DFT results

DFT (PBEsol) gives rock-salt LiCl a largest normal-mode wavenumber at the simulation cell's Brillouin-zone center of 257.4 1/cm.
PW91 gives the (001) surface of rock-salt YN [Fm-3m] (t_film = 17.2 Å) an ionization potential (IP) of 3.25 eV.
DFT (r2SCAN) predicts that CrB-type CaSi (remark: doubtful: it includes the strain energy of another functional's geometry) has a formation energy of -0.59 eV atom⁻¹. As measured, CaSi (Cmcm) has a formation enthalpy of -99.2 kJ/mol (give or take 0.023, at 298 K, from vapour pressures by Knudsen effusion).
DFT (LDA) predicts that the (100) surface of orthorhombic In2GaP3 [Imm2] (t_film = 8.0 Å) has a mean nearest-neighbor separation of 2.384 Å, a slab thickness d between the centres of the outermost atoms of 6.537 Å and a shortest nearest-neighbor distance of 2.301 Å.
PET-MAD-S 1.6 (machine-learned potential) predicts that Na9SbP2 [Immm] has a formation energy of -0.46 eV atom⁻¹.
revPBE gives the (001) surface of rutile MoO2 [P42/mnm] (4.0 Å film) an E_vac − EF of 3.11 eV. Experiment gives MoO2 (monoclinic distorted rutile, P21/c) a work function of 5.15 eV (VLEED).
DFT (PBE) predicts that Ge2SiN4 [Cc] has a mean Si–neighbor distance (4 nearest neighbors) of 1.769 Å.
SevenNet-l3i5 (machine-learned potential) gives the (100) surface of orthorhombic In2GaAs3 [Imm2] (t_film = 8.4 Å) a surface energy per unit area of 0.44 J m-2.
PET-OMat-S (machine-learned potential) gives HfZr4N5 [R-3m] a compression modulus of 239 GPa.
vdW-DF2 gives the (001) surface of cubic ScN (t_film = 11.2 Å) (remark: doubtful: so small a gap may close between the k-points) a calculated energy band gap of 0.08 eV. As measured, bulk ScN (Fm-3m) has a band gap of 0.9 eV.
DFT (PBEsol) predicts that v_Si[0] (site 4 of 10) in triclinic Ge2Si5 [P1] (in the silicon-rich limit, using a cell of 28 atoms) has a formation energy of 2.73 eV.
DFT (r2SCAN) predicts that the (100) surface of monoclinic ordered NiGe0.5Si0.5 [P21] (t_film = 9.1 Å) has an E_vac − EF of 4.69 eV.
vdW-DF-cx gives the (001) surface of Ni2AuSn [Cmcm] (6.4 Å film) (remark: doubtful: it includes the strain energy of another functional's geometry) a surface energy per unit area of 1.58 J m-2.
DFT (PBE) gives orthorhombic In2GaSb3 [Imm2] (remark: without LO-TO splitting) a top zone-centre optical mode of 193 1/cm.
HSE06@PBE predicts that v_Te[0] in monoclinic ordered GeS0.5Te0.5 [Pm] (32-atom supercell) (remark: doubtful: the k-points may have missed a band edge, or a crossing of bands) has a calculated largest Eg near the Fermi energy of 0.406 eV and a calculated gap between the highest occupied and lowest unoccupied levels of 0.406 eV.
DFT (PBEsol) predicts that tetragonal Hf2Au [I4/mmm] has an a of 3.209 Å, a lattice parameter c of 11.55 Å, a crystal density of 15.46 g/cm^3, a mean nearest-neighbor separation of 2.942 Å and a shortest nearest-neighbor distance of 2.942 Å. In the lab, it shows a = 3.231, c = 11.606 Å (X-ray powder diffraction).
DFT (PBEsol) predicts that rhombohedral InAlO3 [R32] has a compression modulus of 201 GPa.
SCAN predicts that a sheet of monoclinic ordered SnS1.5Se0.5 [Pm] (2-layer stack) (remark: doubtful) has an E_vac − E_CBM of 5.51 eV.
PBE+D3(BJ) predicts that monoclinic As2S3 [C2/m] has a formation energy of -0.20 eV atom⁻¹. In the lab, As2S3 (amorphous) shows a formation enthalpy of -66.9 kJ/mol (298.15 K).
DFT (PBEsol) gives a (110) film of Si2N2O (≈9-Å-thick layer) an E_vac − E_CBM of 3.13 eV.
PBE+D3(BJ) predicts that As_Al[0] (site 3 of 3) in orthorhombic GaAl5As6 [Pmm2] (24-atom supercell, elemental reference states) (remark: doubtful: it includes the strain energy of another functional's geometry) has a formation energy of 2.23 eV.
DFT (PBE) predicts that the (100) surface of tetragonal LaRuSi3 [I4mm] (t_film = 4.3 Å) has a mean density of states in a window of roughly ±0.2 eV centred on EF of 0.637 states/eV per atom.
PBEsol+SOC gives the (0001) surface of Bi-I (t_film = 15.5 Å) (remark: doubtful: it includes the strain energy of another functional's geometry) a surface energy per unit area of 0.27 J m-2. In experiments on Bi (phase not stated), the mean surface energy is 0.5 J/m² (513 K).
r2SCAN+D4 predicts that Si_Ga in trigonal GaAlBAs3 [P3m1] (sublattice concentration 1/9) has a calculated largest Eg near the Fermi energy of 0.672 eV and a calculated gap between the highest occupied and lowest unoccupied levels of 0.000 eV.